Calculated properties

r2SCAN gives zinc(II) sulfide [P3m1] a volume of 19.6 Å³/atom. Measurements on ZnS (16-layer polytype, P63mc) find a volume of 19.78 Å³/atom (diffraction).
HSE06 gives WMoRuCo5 intermetallic [C2] ([010] axis strained uniaxially by -2.4%) a volume of 11.4 Å³/atom.
GFN1-xTB (tight binding) predicts that Ga2InPAs2 [P3m1] (under biaxial strain of +3% in the (0001) plane) has a volume of 25.2 Å³/atom.
Tersoff (force field) gives CSi5 [R32] (under biaxial strain of +1% in the (0001) plane) a volume of 16.1 Å³/atom.
PBEsol+D3(BJ) gives calcium tin sulfide (CaSn2S3) [P-3m1] (at 4.5 GPa) a volume of 21.5 Å³/atom.
HSE06 gives wolfram [I4/mmm] a volume of 16.2 Å³/atom. Experiment gives W (Im-3m) a volume of 15.85 Å³/atom (298 K, diffraction).
PBEsol predicts that cupric sulfide [P6_3mc] has a volume of 16.8 Å³/atom. As measured, CuS (P63/mmc) has a volume of 16.97 Å³/atom (diffraction).
HSE06 predicts that MgHgZn2Te4 [Amm2] has a volume of 31.7 Å³/atom.
BEEF-vdW predicts that barium lanthanum titanium nitride (BaLaTi2N5) [P4/mmm] has a volume of 14.6 Å³/atom.
PBEsol gives Co3Al2Si [P4/mmm] (spins ferromagnetic) a volume of 11.0 Å³/atom.
r2SCAN+rVV10 predicts that platinum selenide (Pt2Se3) [R-3m] has a volume of 20.3 Å³/atom.
PBEsol predicts that NpAlGa intermetallic [P6/mmm] (under biaxial strain of +3.6% in the (0001) plane) has a volume of 18.9 Å³/atom.